First-principles data

Within r2SCAN, V3Ga2N in P4132 is found to have a volume per atom of 11.8 A^3/atom.
Within r2SCAN+rVV10, Ag₂ZnSiTe₄ in I-42m, tetragonal is found to have a volume per atom of 29.4 A^3/atom.
LiSiBO₄ in I-4, tetragonal was studied in HSE06, where its volume per atom equals 9.4 A^3/atom. As measured, it has a volume of 9.29 Å³/atom (diffraction).
Within r2SCAN, TcP₃ in Pnma, orthorhombic is found to have a volume per atom of 15.4 A^3/atom.
GeAs2Se4 in R-3m was studied in HSE06+D3, where its volume per atom equals 21.6 A^3/atom.
sulvanite Cu3NbSe4 in P-43m was studied in HSEsol, where its volume per atom equals 22.4 A^3/atom.
Within r2SCAN, Ta₄W₃ in I4/mmm, tetragonal is found to have a volume per atom of 17.0 A^3/atom.
CdGe2I6 in P-31m was studied in HSE06+D3, where its volume per atom equals 34.0 A^3/atom.
Li3NbS4 in P-43m was studied in r2SCAN, where its volume per atom equals 27.9 A^3/atom.
Within r2SCAN, Gd₃SbO₃ in C2/m, monoclinic is found to have a volume per atom of 19.3 A^3/atom. Experimentally, it has a volume of 19.30 Å³/atom (293 K, diffraction).
CaAuCd in Pnma was studied in r2SCAN, where its volume per atom equals 23.5 A^3/atom.
La₃Au₃Bi₄ in I-43d, cubic was studied in r2SCAN+rVV10, where its volume per atom equals 27.6 A^3/atom.
(CH8N5)(C4N5) in P21 was studied in r2SCAN, where its volume per atom equals 10.5 A^3/atom. In experiments on it, the volume is 10.50 Å³/atom (200 K, diffraction).
Sc₄P₃S in Cmmm, orthorhombic was studied in r2SCAN, where its volume per atom equals 18.5 A^3/atom.
CrAsS₃ in P-1, triclinic was studied in r2SCAN+rVV10, where its volume per atom equals 19.9 A^3/atom.
Within PBEsol, AuSi in Cmcm, orthorhombic is found to have a volume per atom of 21.7 A^3/atom.